Q: What does r2SCAN+rVV10 give for BaSr2PbCl8 [Pmmm]?
A: The mean atomic volume is 29 Å^3/atom.

Q: What does DFT-r2SCAN give for BaAg2PdF6 [C2/m]?
A: The mean atomic volume is 16 Å^3/atom.

Q: What does DFT-r2SCAN give for KLuO2 [R-3m]?
A: The mean atomic volume is 15 Å^3/atom.

Task: estimate the DFT-r2SCAN result for K4CdPu3O12 [Im-3m].
Answer: mean atomic volume 15 Å^3/atom

Task: estimate the DFT-r2SCAN result for SrAlF5 [P212121].
Answer: mean atomic volume 12 Å^3/atom
Experiment gives SrAlF5 (P21/c) a volume of 12.76 Å³/atom (295 K, diffraction).

Task: estimate the DFT-r2SCAN result for Au5Si [Cm].
Answer: mean atomic volume 18 Å^3/atom

Q: What does r2SCAN+rVV10 give for Cs2CuPdCl6 [I4/mmm]?
A: The mean atomic volume is 25 Å^3/atom.

Task: estimate the DFT-r2SCAN result for Ba2Pd6AsP [R-3m].
Answer: mean atomic volume 21 Å^3/atom

Q: What does DFT-r2SCAN give for YScSi [I4/mmm]?
A: The mean atomic volume is 23 Å^3/atom.

Q: What does DFT-r2SCAN give for Y4Au5Zn3 [Pm]?
A: The mean atomic volume is 21 Å^3/atom.

Q: What does DFT-r2SCAN give for YScMg4Zn2 [P-4m2]?
A: The mean atomic volume is 21 Å^3/atom.

Q: What does DFT-r2SCAN give for Ce2Ir3Si5 [Ibam]?
A: The mean atomic volume is 17 Å^3/atom.

Q: What does DFT-r2SCAN give for Zr4CoNiP2 [Pm]?
A: The mean atomic volume is 17 Å^3/atom.

Q: What does DFT-r2SCAN give for Sc2AsSe [P4/mmm]?
A: The mean atomic volume is 20 Å^3/atom.

Q: What does r2SCAN+rVV10 give for Ba2CuSb3 [Fmmm]?
A: The mean atomic volume is 33 Å^3/atom.

Q: What does r2SCAN+rVV10 give for K2ReCl5F [I4mm]?
A: The mean atomic volume is 25 Å^3/atom.

Task: estimate the r2SCAN+U result for CaW(PO4)2 [C2/m].
Answer: mean atomic volume 13 Å^3/atom

Q: What does r2SCAN+rVV10 give for Th5GeSb4 [I4/m]?
A: The mean atomic volume is 31 Å^3/atom.

Task: estimate the r2SCAN+U result for Ba3CuTa2O9 [C2/m].
Answer: mean atomic volume 14 Å^3/atom

Task: estimate the DFT-r2SCAN result for LaRuGe [P4/nmm].
Answer: mean atomic volume 22 Å^3/atom

Q: What does DFT-r2SCAN give for Sr5Al [P4/mmm]?
A: The mean atomic volume is 47 Å^3/atom.

Task: estimate the r2SCAN+rVV10 result for BaSn3As3 [R-3].
Answer: mean atomic volume 31 Å^3/atom

Task: estimate the DFT-r2SCAN result for MgTi5 [Cm].
Answer: mean atomic volume 18 Å^3/atom

Q: What does DFT-r2SCAN give for NaLi2US4 [I-4m2]?
A: The mean atomic volume is 20 Å^3/atom.

Task: estimate the DFT-r2SCAN result for Ni5PdGa2 [Pbam].
Answer: mean atomic volume 12 Å^3/atom

Q: What does DFT-r2SCAN give for Sr2MgAg3Sn4 [P-4m2]?
A: The mean atomic volume is 26 Å^3/atom.

Q: What does DFT-r2SCAN give for MnSn4 [I4/mmm]?
A: The mean atomic volume is 26 Å^3/atom.

Task: estimate the r2SCAN+rVV10 result for Na2Li3TlBr6 [C2/m].
Answer: mean atomic volume 25 Å^3/atom

Q: What does DFT-r2SCAN give for Y2Mn2Ge2C [C2/m]?
A: The mean atomic volume is 17 Å^3/atom.

Q: What does DFT-r2SCAN give for Rb2K3AtO6 [C2/m]?
A: The mean atomic volume is 19 Å^3/atom.

Task: estimate the DFT-r2SCAN result for Sc6InSi2 [Immm].
Answer: mean atomic volume 21 Å^3/atom

Task: estimate the DFT-r2SCAN result for Mg2AgGa [P4/mmm].
Answer: mean atomic volume 18 Å^3/atom